{"formula": "Heusler Ni2FeSi", "sg": "Fm-3m", "xc": "DFT (r2SCAN)", "atomic volume [Å^3/atom]": 11.0}
{"formula": "ordered In₀.₇₅Ga₀.₂₅P", "sg": "#215", "xc": "G0W0@HSE06", "min. E_g^dir (G0W0, HSE06 start) [eV]": 1.83, "difference between the lowest direct and fundamental band gaps (E_dir − E_g) from G₀W₀ on top of HSE06 [eV]": 0.00, "measured": "In0.75Ga0.25P (P63mc): band gap = 1.6 eV (nanostructure, 10 K, photoluminescence assigned to band-to-band emission)"}
{"formula": "calcite-type SrCO3", "sg": "R-3c", "xc": "diffusion Monte Carlo on cohesion (with LDA's fixed nodes, against r2SCAN)", "DMC correction to the cohesive energy [eV per atom]": -0.05}
{"formula": "CaY₂O₂", "sg": "#139", "xc": "DFT (r2SCAN)", "K_0 [GPa]": 43}
{"formula": "V₉Fe₃Ga₄", "sg": "#6", "xc": "DFT (r2SCAN)", "E_f [eV per atom]": -0.20}
{"formula": "CaMnSe₂", "sg": "#166", "xc": "hybrid DFT (HSE06)", "calculated E_gap [eV]": 2.68}
{"formula": "Ba₅Ta₄O₁₅", "sg": "#164", "xc": "r2SCANh", "calculated lowest direct bandgap [eV]": 4.47, "calculated E_g^SOC [eV]": 4.35, "mass density [g/cm3]": 7.98, "decomposition energy ΔE_d (compound minus competing phases) [meV per atom]": -41, "measured": "optical gap = 4.06 eV (undoped)"}
{"formula": "Zr₂CuSb₃", "sg": "#115", "xc": "HSEsol", "magnetic moment [μB per atom]": 0.00}
{"formula": "Fe5CoGa2", "sg": "P-4m2", "case": "double counting: fixed, bands: r2scan, kelvin: 600", "xc": "r2SCAN+DMFT at 600 K with a fixed double counting", "magnetic-ion PDOS normalized to the total DOS at the poorer DMFT gap edge (0 when the gap is absent or determined by a wide band) [%]": 0.00, "DMFT lasting moment m averaged over the Fe sites [μB]": 1.59}
{"formula": "Sr7Hf(BO3)6", "sg": "R-3", "xc": "DFT (r2SCAN)", "atomic volume [Å^3/atom]": 13.3}
{"formula": "Ba3Al3N5", "sg": "P-1", "xc": "r2SCAN+rVV10", "atomic volume [Å^3/atom]": 16.1}
{"formula": "Ca2Ga7Ge", "sg": "P-4m2", "case": "(110) surface", "xc": "DFT (r2SCAN)", "surface energy γ [J m⁻²]": 0.63}
{"formula": "Ba₃Sc₄O₉", "sg": "#166", "xc": "hybrid DFT (HSE06)", "calculated E_gap [eV]": 4.98}
{"formula": "C40 tantalum disilicide(0001) surface", "sg": "#181", "xc": "DFT (r2SCAN)", "vacuum work function [eV]": 4.21, "measured": "TaSi2 (P6222): work function = 4.71 eV (298 K)"}
{"formula": "BaMg₂Bi₂", "sg": "#164", "xc": "DFT (r2SCAN)", "magnetic moment [μB per atom]": 0.00}
{"formula": "Ti₄SiN₃", "sg": "#194", "xc": "DFT (r2SCAN)", "calculated E_gap [eV]": 0.00}
{"formula": "Mg₂ZnAs₂(101̄1) surface", "sg": "#156", "xc": "DFT (r2SCAN)", "surface energy γ [J m⁻²]": 0.51}
{"formula": "chalcopyrite lithium gallium telluride", "case": "temperature: 800", "xc": "PET-MAD", "thermal expansion anisotropy (α_max − α_min along the cell axes) from 300 K to 800 K in MD with a universal potential [10⁻⁶/K]": 43.4}
{"formula": "BaIn6", "sg": "P4/nbm", "case": "(112) surface", "xc": "DFT (r2SCAN)", "surface energy γ [J m⁻²]": 0.55}
{"formula": "Ti₃ZnN", "sg": "#63", "xc": "DFT (r2SCAN)", "magnetic moment [μB per atom]": 0.00}
{"formula": "Ni3Sn-type lanthanum trialuminide", "sg": "#194", "xc": "DFT (r2SCAN)", "E_f [eV per atom]": -0.48, "measured": "formation enthalpy = -176 kJ/mol, or -0.456 eV/atom (powder, direct calorimetry)"}
{"formula": "MnNi₄(511) surface", "sg": "#65", "xc": "DFT (r2SCAN)", "vacuum work function [eV]": 4.70}
{"formula": "Sr₃SnCl₈", "sg": "#139", "xc": "TASK", "calculated offset of the lowest direct gap above the band gap from the TASK meta-GGA [eV]": 0.35}
{"formula": "MgAlBO₄", "sg": "#62", "xc": "the RPA on the volume (on r2SCAN's orbitals)", "RPA atomic volume [Å^3/atom]": 8.68, "measured": "volume = 8.66 Å³/atom (diffraction)"}
{"formula": "ordered AgInSe₀.₅S₁.₅(110) surface", "sg": "#5", "xc": "r2SCAN+rVV10", "surface energy γ [J m⁻²]": 0.52}
{"formula": "AgCu2F6", "sg": "C2/m", "xc": "r2SCAN+U", "K_0 [GPa]": 67}
{"formula": "MnPd₅H₄", "sg": "#65", "xc": "DFT (r2SCAN)", "shear modulus G [GPa]": 47, "Young's modulus E [GPa]": 128}
{"formula": "CoNi₃", "sg": "#194", "xc": "DFT (r2SCAN)", "maximum magnetic moment on an individual atom [μB]": 2.08, "magnetization [T]": 1.15, "abs(P(E_F)) [%]": 78, "min(E_non-FM) − E_FM [meV per magnetic atom]": 70, "measured": "Co0.25Ni0.75 (alloy, fcc, Fm-3m): saturation moment per atom = 0.876 μB (298 K); CoNi3 (Fm-3m): ordered moment = 1.9 μB (for Co, neutron diffraction)"}
{"formula": "KGdCuO₃", "sg": "#12", "xc": "r2SCAN+U+rVV10", "mass density [g/cm3]": 6.01, "decomposition energy ΔE_d (compound minus competing phases) [meV per atom]": -18}
{"formula": "LaMnSi₂", "sg": "#63", "xc": "DFT (r2SCAN)", "shear modulus G [GPa]": 62, "Young's modulus E [GPa]": 149}
{"formula": "ScMn₆Ge₆", "sg": "#191", "xc": "DFT (r2SCAN)", "mass density [g/cm3]": 7.32, "decomposition energy ΔE_d (compound minus competing phases) [meV per atom]": 3, "cohesion energy [eV per atom]": 3.88, "D(E_F) [per eV per atom]": 0.23}
{"formula": "Fe₆Ge₂Si", "sg": "#189", "xc": "r2SCAN with spin-orbit coupling, self-consistent", "K (self-consistent r2SCAN+SOC) [MJ/m³]": -0.455, "self-consistent r2SCAN magnetic anisotropy energy per magnetic atom [meV]": -0.052}